First-principles data

Task: estimate the r2SCAN result for Sc4AuAsTe2 (P2/m).
Answer: electrons per atom (filled shells, Sc 3d) 1.9, band centre from the Fermi level (filled shells, Sc 3d) -2.46 eV, electrons per atom (filled shells, Au 5d) 9.5, band centre from the Fermi level (filled shells, Au 5d) -5.30 eV, electrons per atom (filled shells, As 4s) 1.6 and band centre from the Fermi level (filled shells, As 4s) -11.35 eV

Task: estimate the r2SCAN result for SrRhPdSn2 (P4/nmm).
Answer: permittivity at 633 nm (ε1) -9.4 and permittivity at 633 nm (ε2) 15

Task: estimate the r2SCAN result for CaV2O6 (C2/m).
Answer: shear modulus 29.3 GPa, Young's modulus 68.3 GPa, Poisson ratio 0.16, density 3.10 g/cm³, hydrostatic bulk modulus 19.5 GPa and universal anisotropy index 6.2
When it is measured, the bulk modulus is 49.1 GPa (powder, high-pressure synchrotron X-ray diffraction).

Q: What does r2SCAN+rVV10 give for K₃PaS₈Sc₃ (R3̄m)?
A: The electron density of states mass is 0.60 m_e, the effective density of conduction states at 300 K is 1.2e+19 per cm³, the distance to the next conduction band of its spin is 0.06 eV, the distance to the conduction bottom of the other spin is 0.08 eV, the hole mass is 21 m_e and the hole density of states mass is 7.5 m_e.

Q: What does r2SCAN+U give for CaNiSiO₄·H₂O (Cc)?
A: The site moments (Ni) is 1.66 μB.

Q: What does r2SCAN give for Ag₂Ca₅Ga (I4/mcm)?
A: The mean Bader basin volume (Ca) is 17.7 Å³, the mean Bader basin volume (Ag) is 41.4 Å³ and the mean Bader basin volume (Ga) is 62.7 Å³.

Task: estimate the r2SCAN+U+rVV10 shifted to the HSE06 gap result for TiBr2 (P63mc).
Answer: refractive index at 589 nm (across c) 2.10 and refractive index at 589 nm (along c) 1.96

Q: What does r2SCAN+U give for Cr₃O₂₄Ta₈ (Pmm2)?
A: The states at the Fermi level per eV per atom of its element (Cr 3d) is 0.15, the states at the Fermi level per eV per atom of its element (Ta 5d) is 0.085 and the states at the Fermi level per eV per atom of its element (O 2p) is 0.008.

Task: estimate the r2SCAN result for Al₆LaPt₃ (P2₁/m).
Answer: states at the Fermi level 0.35 per eV per atom

Q: What does r2SCAN+rVV10 give for As₂Ge₃P (C2/m)?
A: The hole density of states mass is 1.3 m_e, the effective density of valence states at 300 K is 3.8e+19 per cm³ and the distance to the next valence band is 0.26 eV.

Task: estimate the r2SCAN+U+rVV10 result for Cl₂I₄Rb₂V (C2/m).
Answer: energy above hull 82 meV/atom, density 4.21 g/cm³ and formation energy with spin-orbit coupling -1.240 eV/atom

Q: What does r2SCAN give for FeV₃ (P4/mmm)?
A: The electrons per atom (filled shells, V 3d) is 4.0, the band centre from the Fermi level (filled shells, V 3d) is -1.65 eV, the electrons per atom (filled shells, Fe 3d) is 6.8 and the band centre from the Fermi level (filled shells, Fe 3d) is -2.54 eV.

Q: What does r2SCAN+rVV10 give for In₃Se₄Sn (I4/mmm)?
A: The field gradient Vzz (Sn) is 0.42 ×10²¹ V/m² and the field gradient's asymmetry (Sn) is 0.00.

Task: estimate the r2SCAN result for Ba2RhIn2 (C2/m).
Answer: width of hyperbolic range 0.00 eV and mean interband ε2 from 800 to 2500 nm 30

Task: estimate the r2SCAN+rVV10 result for Ba₃Cu₂Rb₂S₁₀Sb₂ (C2/m).
Answer: electrons per atom (filled shells, Sb 5s) 1.7, band centre from the valence band top (filled shells, Sb 5s) -9.19 eV, electrons per atom (filled shells, Sb 5p) 2.7, electrons per atom (filled shells, S 3p) 4.9 and band centre from the valence band top (filled shells, S 3p) -2.91 eV

Q: What does r2SCAN give for Cd₂F₉PdRb₃ (P3̄m1)?
A: The mean spins with what they induce (Pd) is 2 μB.